First-principles data

When ordered Si₃.₅Ge₀.₅C₃ in #160 is calculated with rev-vdW-DF2, the formation energy from the elements is -0.11 eV/atom.

When BiFe₂O₆Ti in #146 is calculated with LAK (remark: doubtful: it includes the strain energy of another functional's geometry), the formation energy from the elements is -2.04 eV/atom.

In experiments on Ru2Th (Fd-3m), the formation enthalpy is -86.69 kJ/mol, or -0.2995 eV/atom (high-temperature direct synthesis calorimetry). We ran r²SCAN+rVV10 on Ru₂Th in #227 and found that its formation energy from the elements is -0.30 eV/atom.

Experiment gives La5Pb3 (P63/mcm) a formation enthalpy of -577 kJ/mol (300 K, direct isoperibol calorimetry). We ran r²SCAN on La5Pb3 in P63/mcm and found that its formation energy from the elements is -0.76 eV/atom.